Computed values

Compound, Symmetry, Case, Functional, Remark, Result, experiment
AsCu₃S₄, P4̄3m, under biaxial strain of +2.4% in the (001) plane, revTPSS, -, density of states within about 0.2 eV of the Fermi level 0.323 states/eV per atom, -
CdMn₃N, Pm3̄m, constrained to the Mn₃ZnN lattice, MS2, -, density of states within about 0.2 eV of the Fermi level 0.487 states/eV per atom; spin polarisation near the Fermi level -42.16 %; largest spin moment on one atom 3.218 μB, -
MoW, C2/m, constrained to the TaMo lattice, r²SCAN+SOC, -, density of states within about 0.2 eV of the Fermi level 0.477 states/eV per atom, -
B₂CHf₃, I4/mmm, -, HSE06, -, density of states within about 0.2 eV of the Fermi level 0.351 states/eV per atom, -
Mo3P, Pm-3n, -, LDA, doubtful, density of states within about 0.2 eV of the Fermi level 0.526 states/eV per atom, -
EuIn₂Mg₆, P4/mmm, -, HSE06, doubtful, density of states within about 0.2 eV of the Fermi level 0.346 states/eV per atom; spin polarisation near the Fermi level -1.45 %, -
AuInSn, P4/nmm, -, r²SCAN+SOC, -, density of states within about 0.2 eV of the Fermi level 0.333 states/eV per atom, -
AlCr, Pm3̄m, -, r²SCAN+SOC, not the ground state, "density of states within about 0.2 eV of the Fermi level 0.324 states/eV per atom; largest spin moment on one atom 2.858 μB; largest orbital moment on one atom, in size 0.006 μB", -
Ag₂BaMg, R3̄m, -, HSE03, -, density of states within about 0.2 eV of the Fermi level 0.493 states/eV per atom; mean Fermi velocity 6.730 10⁵ m/s; shear modulus (Hill average) 15.26 GPa; Young's modulus (Hill average) 39.33 GPa; elastic constant C11 63.04 GPa; elastic constant C12 27.31 GPa, -
CuSi, Immm, at p = 10 GPa, PBEsol, -, density of states within about 0.2 eV of the Fermi level 0.246 states/eV per atom, -
NbPt, Amm2, -, OFR2, -, density of states within about 0.2 eV of the Fermi level 0.994 states/eV per atom, -
Mg₅Y, Cmmm, +1.2% shear deformation between [001] and [100], r²SCAN, -, density of states within about 0.2 eV of the Fermi level 0.547 states/eV per atom; energy relative to the unstrained cell 0.355 meV/atom; shear stress 0.399 GPa, -
Y2HfO3, I4/mmm, -, rev-vdW-DF2, -, density of states within about 0.2 eV of the Fermi level 0.450 states/eV per atom, -
L12 Rh₃Zr, -, under biaxial strain of +1.2% in the (111) plane, LDA (VWN), -, density of states within about 0.2 eV of the Fermi level 0.936 states/eV per atom; mean Fermi velocity 4.175 10⁵ m/s, -
SeV₂, P4/nmm, -, HSE12+SOC, -, density of states within about 0.2 eV of the Fermi level 0.504 states/eV per atom, -
Ta3Cr, P4/mmm, +2% biaxial strain in the (100) plane, r²SCAN, -, "density of states within about 0.2 eV of the Fermi level 1.135 states/eV per atom; mean Fermi velocity 4.348 10⁵ m/s; energy relative to the unstrained cell 8.486 meV/atom; mean in-plane stress, positive in tension 4.905 GPa", -
Re2SSeTe2, P3m1, -, r²SCAN+D3(BJ), -, density of states within about 0.2 eV of the Fermi level 0.561 states/eV per atom; largest spin moment on one atom 0.822 μB, -
TaV₅W₂, I4/mmm, -, rMS-RPBEl, -, density of states within about 0.2 eV of the Fermi level 1.374 states/eV per atom, -
Si5C, I-4m2, "+2.25% biaxial strain in the (001) plane, other dimensions held", r²SCAN+D3(BJ), -, density of states within about 0.2 eV of the Fermi level 0.024 states/eV per atom, -
HfZrGe2, R-3m, on the lattice of HfTiGe2, HSE06, -, density of states within about 0.2 eV of the Fermi level 0.181 states/eV per atom; mean Fermi velocity 5.975 10⁵ m/s, -
AlGaNbTi, Pmmm, -, TPSS, -, density of states within about 0.2 eV of the Fermi level 0.561 states/eV per atom; mean Fermi velocity 4.765 10⁵ m/s, -
FeB-type manganese monoboride, Pnma, under biaxial strain of +2% in the (100) plane, r²SCAN, -, "density of states within about 0.2 eV of the Fermi level 0.213 states/eV per atom; spin polarisation near the Fermi level -18.89 %; largest spin moment on one atom 2.238 μB; energy relative to the unstrained cell 11.08 meV/atom; mean in-plane stress, positive in tension 10.38 GPa", -
HfNi₂Si₂, I4/mmm, "ε_[001] = +2%, uniaxial", r²SCAN, -, "density of states within about 0.2 eV of the Fermi level 0.543 states/eV per atom; Drude plasma energy (mean over directions) 5.390 eV; Drude plasma energy (in the basal plane) 4.625 eV; Drude plasma energy (along c) 6.660 eV; resistivity times mean free path, ρλ (mean over directions) 9.779 10⁻¹⁶ Ω m²; resistivity times mean free path, ρλ (in the basal plane) 12.04 10⁻¹⁶ Ω m²", -
Se₄Te₂Zr₃, P3̄m1, -, rev-vdW-DF2, -, density of states within about 0.2 eV of the Fermi level 0.235 states/eV per atom, -
CuGaNb₄, I422, -, PBEsol, -, density of states within about 0.2 eV of the Fermi level 0.810 states/eV per atom; shear modulus (Hill average) 93.96 GPa; Young's modulus (Hill average) 241.3 GPa; elastic constant C11 282.5 GPa; elastic constant C12 144.0 GPa; elastic constant C13 134.5 GPa, -
AlMnNb, P6₃/mmc, -, HSEsol, doubtful, density of states within about 0.2 eV of the Fermi level 0.485 states/eV per atom, -
CuSc₄Zr, P4/mmm, -, HSE06, -, density of states within about 0.2 eV of the Fermi level 0.756 states/eV per atom, -
Cu₂InRh₃, P4/mmm, -, LDA, -, density of states within about 0.2 eV of the Fermi level 1.278 states/eV per atom; spin polarisation near the Fermi level -18.58 %; largest spin moment on one atom 0.554 μB, -
palladium ditelluride (PdTe₂), Pnnm, -, r²SCAN, -, "density of states within about 0.2 eV of the Fermi level 0.518 states/eV per atom; Drude plasma energy (mean over directions) 4.120 eV; resistivity times mean free path, ρλ (mean over directions) 17.98 10⁻¹⁶ Ω m²", "PdTe2 (P-3m1): plasma energy = 4.5 eV (roughly, in the basal plane, at a low temperature, from the optical conductivity's spectral weight, on a single crystal)"
InPt₅, P6̄2m, under biaxial strain of +0.8% in the (0001) plane, r²SCAN+SOC, -, "density of states within about 0.2 eV of the Fermi level 0.902 states/eV per atom; energy relative to the unstrained cell 1.690 meV/atom; mean in-plane stress, positive in tension 2.096 GPa", -
Cu₂MnSSe₃Sn, Cm, -, r²SCAN, -, density of states within about 0.2 eV of the Fermi level 0.035 states/eV per atom; spin polarisation near the Fermi level 61.88 %; largest spin moment on one atom 4.328 μB, -
PtSn2, I4/mcm, -, vdW-DF3-opt1, -, density of states within about 0.2 eV of the Fermi level 0.505 states/eV per atom, -